Task: estimate the PBE result for Ta2CoNi (Pmmm, no. 47).
Answer: calculated band gap 0.00 eV

Q: What does LDA give for 2H-SnS2 (P-3m1) (-0.75% biaxial strain in the (0001) plane)?
A: The calculated band gap is 1.15 eV.
In experiments on unstrained SnS2 (CdI2 type, berndtite, P-3m1), the band gap is 2.2 eV.

Task: estimate the HSE06@PBE result for BaMg2Sb2 (P-3m1) (on the lattice of BaMg2Bi2).
Answer: calculated band gap 1.40 eV

Task: estimate the PBE+D3 result for ordered BeTe0.25Se0.75 (P-43m, no. 215).
Answer: calculated band gap 3.71 eV

Q: What does r²SCANh give for ordered SrSe0.5S0.5 (P4/mmm, no. 123)?
A: The calculated band gap is 3.25 eV.

Task: estimate the MS2 result for GaBP2 (P3m1, no. 156) (+1% equibiaxial strain in (0001)).
Answer: calculated band gap 0.79 eV

Q: What does HSE06@PBE give for potassium tantalate (Pm-3m, no. 221)?
A: The calculated band gap is 3.91 eV.
Experimentally, it has a band gap of 3.5 eV (powder, diffuse reflectance).

Q: What does PBE give for ZrWN (P3m1, no. 156)?
A: The calculated band gap is 0.00 eV.